Computed values

a-Ge₃₈As₂₈Se₃₄ by r²SCAN with HSE06's shift (remark: a learned potential made the glass) => refractive index at 1550 nm 3.612
In₅CuIrLa (Imm2) by r2SCAN => quadrupole coupling size (Ir) 30.8 MHz, highest NQR line (Ir) 16.9 MHz
MgO(001) (rock salt structure) covered by Pb(001) by r²SCAN+rVV10 => spacing 3.28 Å
BiPd₄Mn (C2/m) by r²SCAN + SOC => orbital moments (spins along [1 0.43 0.59], Mn) 0.016 μB, orbital moments (spins along [1 0.43 0.59], Bi) 0.005 μB, orbital moments (spins along [0.35 −0.47 1], Mn) 0.017 μB, orbital moments (spins along [0.35 −0.47 1], Bi) 0.002 μB
InCu₂BSe₄ (I-4), interstitial hydrogen (Hᵢ) by HSE06 => transition level above valence band (+1/-1) 0.66 eV, transition level below conduction band (+1/-1) 1.06 eV
RuBiO₄ (Cmcm) by r²SCAN + SOC => magnetic anisotropy constant 0.68 MJ/m³, magnetic anisotropy energy 0.33 meV per magnetic atom
Mg5PtIn (P4/mmm) by r2SCAN => field gradient Vzz (Pt) 2.49 ×10²¹ V/m², field gradient's asymmetry (Pt) 0.00
ZrCuBiS₄ (Imma) by GW (G₀W₀@r²SCAN) => calculated least direct gap 1.17 eV, calculated band gap with spin-orbit coupling 0.92 eV, calculated least direct gap with spin-orbit coupling 1.12 eV
Sn₃IrNb₁₂ (Pmmm), 193Ir Mössbauer parameters by r2SCAN => quadrupole splitting (Ir) -0.29 mm/s, field gradient Vzz (Ir) -1.70 ×10²¹ V/m², field gradient's asymmetry (Ir) 0.89
Heusler SnTiFe₂ (Fm-3m) by r²SCAN + SOC => orbital moments (spins along c, Fe) 0.059 μB, orbital moments (spins along a, Fe) 0.058 μB
MgHgTe2 (Pmn21) by r²SCAN+rVV10 => field gradient Vzz (Hg) -1.65 ×10²¹ V/m², field gradient's asymmetry (Hg) 0.66
β-Ga₂O₃(-201)–Lu interface by r²SCAN with HSE06 band edges (remark: this method failed its lab check) => electron barrier -0.09 eV, hole barrier 4.28 eV
CdZnTe₂(001)–Li interface by r2SCAN => interface energy -3.12 J/m²
C15 Ir₂La by r2SCAN => field gradient Vzz (Ir) -24.9 ×10²¹ V/m², field gradient's asymmetry (Ir) 0.00, quadrupole coupling size (Ir) 492 MHz, highest NQR line (Ir) 246 MHz
AgIrNa₂H₆ (P-3m1) by r2SCAN => quadrupole coupling size (Ir) 239 MHz, highest NQR line (Ir) 119 MHz
CsNpP₂O₈ (P-3), at 300 K by r2SCAN => lattice thermal conductivity within one 100 nm grain (a) 1.4 W/(m K), lattice thermal conductivity within one 100 nm grain (b) 1.4 W/(m K)
Ni₃Fe₂ (Fdd2) by r²SCAN + SOC => magnetic anisotropy constant 0.18 MJ/m³, magnetic anisotropy energy 0.013 meV per magnetic atom, magnetic anisotropy field 0.26 T, magnetic hardness parameter 0.28, bound on the energy product 304 kJ/m³
Pnnm RuAs2(101) on Imma Zn2SnO4(001) [spinel (100)] by r²SCAN+rVV10 with HSE06 band edges => valence offset (film less substrate) 2.30 eV, conduction offset (film less substrate) 0.43 eV
Zn₄B₆O₁₃ (I-43m), at 300 K by r2SCAN => lattice thermal conductivity 29 W/(m K), isotopically pure lattice thermal conductivity 29 W/(m K), lattice thermal conductivity in 100 nm grains 9.2 W/(m K), lattice thermal diffusivity 11 mm²/s, isochoric heat capacity 2.56 MJ/(m³ K), heat capacity weighted anharmonic linewidth percent of frequency 0.86 [experimental value: thermal conductivity = 30 W/(m K) (298 K)]
Ba₂BO₃Br (P-3m1), native bromine interstitial (Brᵢ), in the growth that favours it most by r²SCAN with HSE06 band edges (remark: further charges may be stable) => formation energy with Fermi level in mid gap -0.47 eV
GaMnPd₂ (I4/mmm) by r²SCAN + SOC => orbital moments (spins along c, Mn) 0.010 μB, orbital moments (spins along b, Mn) 0.015 μB
SbO2F (Cc), interstitial O by r²SCAN with HSE06 band edges => transition level above valence band (0/-2) 2.54 eV, transition level below conduction band (0/-2) 0.69 eV
AuAlSe2 (Ibam), interstitial Al by HSE06 => transition level above valence band (-1/-2) 1.99 eV, transition level below conduction band (-1/-2) 0.04 eV
AlIr₂Mg₂ (P4/mbm) by r2SCAN => field gradient Vzz (Ir) -9.10 ×10²¹ V/m², field gradient's asymmetry (Ir) 0.26
CuGeIrS4 (Imma) by HSE06 + SOC => undoped Seebeck coefficient (a, 900 K) -595 μV/K, undoped Seebeck coefficient (b, 900 K) -55 μV/K, undoped Seebeck coefficient (c, 900 K) -552 μV/K
Au₂Cu₂Ti₃ (I4/mmm) by r2SCAN => electrons outside the atoms per formula unit 0.10
Sc3Au3Sb4 (I-43d) by r2SCAN => field gradient Vzz (Au) 2.08 ×10²¹ V/m², field gradient's asymmetry (Au) 0.00
ilmenite-type NbLiO₃ (R-3), niobium-site tungsten (W_Nb), in the growth that favours it most by r²SCAN with HSE06 band edges (remark: further charges may be stable) => formation energy with Fermi level at valence band top (charge +1) -3.63 eV, formation energy with Fermi level at valence band top (charge 0) 0.95 eV, formation energy with Fermi level at valence band top (charge -1) 5.37 eV, formation energy with Fermi level at valence band top (charge -2) 10.53 eV, formation energy with Fermi level at valence band top (charge -3) 15.68 eV
MgBaO₂ (P4/nmm), barium antisite on the magnesium site (Ba_Mg), in the growth that favours it most by r²SCAN with HSE06 band edges => formation energy with Fermi level in mid gap 2.30 eV
Zn₂NiBa₂ (R-3m) by r2SCAN => states at Fermi level 0.69 per eV per atom, unenhanced Sommerfeld coefficient 8.05 mJ/(mol K²)
CsPdCl3 (Ibam), holes by HSE06 + SOC (remark: The holes are so heavy that they may hop rather than move in bands, which the calculation assumes) => highest power factor over relaxation time (300 K) 4.0 ×10¹⁰ W/(m K² s), highest power factor over relaxation time (600 K) 4.0 ×10¹⁰ W/(m K² s), highest power factor over relaxation time (900 K) 4.0 ×10¹⁰ W/(m K² s)
Al₂Mn (C2/c) by r²SCAN + SOC => orbital moments (spins along b, Mn) 0.019 μB, orbital moments (spins along [0.19 0 1], Mn) 0.018 μB